* KNO$_{3}$ (potassium nitrate) in #155: LDA average volume per atom 16 Å^3/atom [experimental value: KNO3 (R3m): volume 15.92 Å³/atom (diffraction)]